DFT results

crystal & space group & system & expt. & functional & remark & result \\
\hline
rhombohedral MoSeTe & R3m, rhombohedral & two-dimensional (2D) nanosheet, 2-layer slab & - & PBE+D3(BJ) & doubtful & ionization energy 5.36 eV \\
trigonal LiCAF & P312, trigonal & (11-20) facet, slab thickness = 7.5 Å & bulk LiCaAlF6 (P-31c): optical gap = 11.07 eV (VUV absorption edge at 112 nm) & PBE0@PBE & - & computed band gap 9.19 eV \\
monoclinic Bi2Sb2SeTe5 & C2/m, monoclinic & - & - & PET-MAD-S 1.6+D3(BJ) (machine-learned potential) & - & bulk modulus 30 GPa \\
monoclinic InAl3Ga2N6 & Pm, monoclinic & - & - & DFT (PBE) & - & mean distance from Ga to its 4 nearest neighbours 1.988 Å; mean distance from Al to its 4 nearest neighbours 1.919 Å \\